| Formula | Space group | Case | experiment | Functional | Remark | Result |
|---|---|---|---|---|---|---|
| Pb3Sn | C2/m | - | - | DFT (PBEsol) | doubtful | average Fermi velocity 11.49 10⁵ m/s |
| HfTi3O8 | P2/m | - | - | SCAN | - | calculated smallest direct gap 2.329 eV |
| CdMn2O4 | I41/a | - | - | SevenNet-0 (machine-learned potential) | not the ground state | bulk modulus 132 GPa |
| Y2NBr3 | Ibam | at 3 GPa | - | WC | - | average electron effective mass 0.96 m0 |
| HfMoSe3Te | P3m1 | - | - | hybrid DFT (HSE06) | - | calculated VBM–CBM gap 0.0 eV |
| Li2LaBiS4 | C2/m | - | - | PBE0@PBE | - | calculated VBM–CBM gap 3.3 eV |
| Ti2N | R-3m | - | Ti2N (I41/amd): volume 12.58 Å³/atom (diffraction) | DFT (PBE) | - | mean atomic volume 13 Å^3/atom |
| GaS | - | 2D sheet, biaxially strained in plane by +1.2% | - | DFT (PBE) | - | ionisation energy 6.2 eV |
| Cd8S4Se3Te | Pm | +2% uniaxial strain along [001], other dimensions held | - | Stillinger-Weber (force field) | - | strain energy per atom 3.443 meV atom⁻¹; σ_uniaxial (tensile > 0) 2.034 GPa |
| cubic SrRuO3 | - | - | SrRuO3 (orthorhombic perovskite, Pnma): saturation moment per atom 0.32 μB (single crystal, magnetization) | DFT (PBEsol) | - | magnetization M 0.3 μB per atom |
| CdHgPCl | Pmm2 | - | - | r2SCAN+rVV10 | - | average electron effective mass 0.20 m0 |
| B3 ZnO | - | - | band gap 3.27 eV (zinc blende) | HSE06@PBE | - | calculated smallest direct gap 2.339 eV |
| Pb2Si3C4Ge | R3m | - | - | rev-vdW-DF2 | - | mass per unit volume 6.683 g/cc; mean nearest-neighbor separation 2.053 angstrom; a 3.214 angstrom; cell parameter along the c axis 51.59 angstrom; mean radius of the first coordination shell around the lead site 2.258 angstrom |
| Mn2CuAl | Pmmm | +1.5% shear strain between [010] and [100] | - | PBE+rVV10L | - | N(E) within ~0.2 eV of E_F 0.793 states/eV per atom; average Fermi velocity 3.183 10⁵ m/s; spin polarisation of the electronic states near the Fermi level -35.33 %; maximum spin magnetic moment on a single atom 2.640 μ_B |
| HfZrSiGe | Pm | - | - | DFT (PBEsol) | - | formation energy -0.9 eV atom⁻¹ |
| Be12Co | I4/mmm | (001) plane strained biaxially by -1.5% | - | WC | - | N(E) within ~0.4 eV of E_F 0.166 states/eV per atom; strain energy per atom 4.451 meV atom⁻¹; direction-averaged in-plane stress σ_ip (positive for tension) -5.971 GPa |